DFT results

## samarium manganese aluminum arsenide (SmMn2AlAs) [I4mm, #107]
SevenNet-0 (machine-learned potential) results
remark: without LO-TO splitting
top zone-centre optical mode: 323 cm-1

## Ru4GeSi3 [P2_1, #4]
SevenNet-l3i5 (machine-learned potential) results
remark: without LO-TO splitting
top zone-centre optical mode: 436 cm-1

## Fe-Co-Pt compound Fe2Co7Pt [P3m1, #156]
EAM (force field) results
remark: without LO-TO splitting
top zone-centre optical mode: 309 cm-1

## CaY [Pm-3m]
DFT-r2SCAN results
remark: without LO-TO splitting
top zone-centre optical mode: 177 cm-1

## beta-Ge3N4 [P6_3/m, #176], (0001) biaxial strain, ε = +0.75%
DFT-PBEsol results
remark: without LO-TO splitting
top zone-centre optical mode: 878 cm-1
measured: unstrained Ge3N4 (Fd-3m): highest zone-centre phonon 856 cm⁻¹ (powder, Raman spectroscopy)

## lead germanide (PbGe7) [Pmm2, #25]
DFT-PBEsol results
remark: without LO-TO splitting
top zone-centre optical mode: 274 cm-1

## 2H-BaMnO3 [P6_3/mmc, #194]
DFT (LDA) results
remark: without LO-TO splitting
top zone-centre optical mode: 699 cm-1
measured: highest zone-centre phonon 653 cm⁻¹ (295 K, far-infrared ellipsometry)

## epsilon-InSe [P-6m2, #187]
PBE+D3(BJ) results
remark: without LO-TO splitting
top zone-centre optical mode: 223 cm-1
measured: highest zone-centre phonon 226 cm⁻¹ (Raman scattering)

## chalcopyrite BeSnAs2, +1% axial strain in the [110] direction
DFT-PBEsol results
remark: without LO-TO splitting
top zone-centre optical mode: 527 cm-1

## α-PbO [P4/nmm]
rVV10 results
remark: without LO-TO splitting
top zone-centre optical mode: 387 cm-1

## zirconium molybdenum sulfide (ZrMoS4) [P-6m2, #187], (0001) plane strained biaxially by -2.4%, remaining dimensions unchanged
DFT (LDA) results
remark: without LO-TO splitting
top zone-centre optical mode: 447 cm-1

## YTaIBr7 [P1]
SevenNet-l3i5+D3(BJ) (machine-learned potential) results
remark: without LO-TO splitting
top zone-centre optical mode: 253 cm-1

## BiPSeTe2 [R3m, #160]
PET-MAD-S 1.6+D3(BJ) (machine-learned potential) results
remark: without LO-TO splitting
top zone-centre optical mode: 294 cm-1

## BN [P-6m2, #187]
vdW-DF-cx results
remark: without LO-TO splitting
top zone-centre optical mode: 1392 cm-1
measured: BN (hexagonal, AA' stacking, P63/mmc): highest zone-centre phonon 1366 cm⁻¹ (Raman spectroscopy)

## Si-XII, at 5 gigapascals
PET-OMAD-S (machine-learned potential) results
remark: without LO-TO splitting
top zone-centre optical mode: 518 cm-1
measured: Si (Fd-3m) at ambient pressure: highest zone-centre phonon 521 cm⁻¹ (at room temperature, by Raman spectroscopy)

## V-Fe-Au compound V6FeAu [Pm-3, #200]
SevenNet-l3i5 (machine-learned potential) results
remark: without LO-TO splitting
top zone-centre optical mode: 242 cm-1

## CuGaSTe [R3m, #160]
PET-MAD-S 1.6+D3(BJ) (machine-learned potential) results
remark: without LO-TO splitting
top zone-centre optical mode: 387 cm-1

## strontium cadmium arsenide (SrCd2As2) [P-3m1, #164], +2% axial strain in the [1-100] direction
optB88-vdW results
remark: doubtful: the differences between the cells may be largely numerical noise or rounding; without LO-TO splitting
top zone-centre optical mode: 167 cm-1

## Ac-Zn-Sn compound Ac2ZnSn [Fm-3m, #225], (001) biaxial strain, ε = +0.5%
DFT-r2SCAN results
remark: without LO-TO splitting
top zone-centre optical mode: 110 cm-1

## CuAgCl2 [P-4m2], at 4 GPa
MACE-MPA-0 (machine-learned potential) results
remark: doubtful: it relaxed to a cell whose proportions differ from the given one's by over 8%; without LO-TO splitting
top zone-centre optical mode: 244 cm-1

## thallium bismuth sulfide (TlBiS2) [R-3m, #166], uniaxial [11-20] strain of -3.6%, laterally clamped
DFT-PBEsol results
remark: without LO-TO splitting
top zone-centre optical mode: 247 cm-1

## hexagonal-diamond Ge [P6_3/mmc, #194], (0001) biaxial strain, ε = +3.6%
LAK results
remark: without LO-TO splitting
top zone-centre optical mode: 283 cm-1
measured: unstrained Ge (4-layer polytype, P63/mmc): highest zone-centre phonon 299 cm⁻¹ (powder, Raman)

## PtPd4RuSi3 [Pm]
SevenNet-0 (machine-learned potential) results
remark: without LO-TO splitting
top zone-centre optical mode: 341 cm-1

## In2PSb [P3m1, #156]
RPBE results
remark: without LO-TO splitting
top zone-centre optical mode: 274 cm-1

## rubidium gold copper oxide (Rb6AuCuO2) [P-6m2, #187]
MACE-MPA-0 (machine-learned potential) results
remark: without LO-TO splitting
top zone-centre optical mode: 314 cm-1

## cesium tin sulfide (Cs4SnS4) [P-43m, #215]
DFT-PBEsol results
remark: without LO-TO splitting
top zone-centre optical mode: 321 cm-1

## indium gallium aluminum phosphide (InGa2AlP4) [P-4m2, #115]
DFT-PBEsol results
remark: without LO-TO splitting
top zone-centre optical mode: 437 cm-1

## SnGeO4 [Cmmm], -1.5% biaxial strain in the (010) plane
DFT-PBE results
remark: without LO-TO splitting
top zone-centre optical mode: 778 cm-1

## HfSSe [P3m1, #156], (0001) biaxial strain, ε = -1%
PBE+D3(BJ) results
remark: without LO-TO splitting
top zone-centre optical mode: 310 cm-1

## InAlAsP [Pmm2, #25]
DFT-PBEsol results
remark: without LO-TO splitting
top zone-centre optical mode: 399 cm-1

## InGaSeTe [Ima2]
MACE-MPA-0 (machine-learned potential) results
remark: without LO-TO splitting
top zone-centre optical mode: 238 cm-1

## niobium zirconium aluminum nitride (NbZr2Al3N6) [P3m1, #156]
MACE-MPA-0 (machine-learned potential) results
remark: without LO-TO splitting
top zone-centre optical mode: 666 cm-1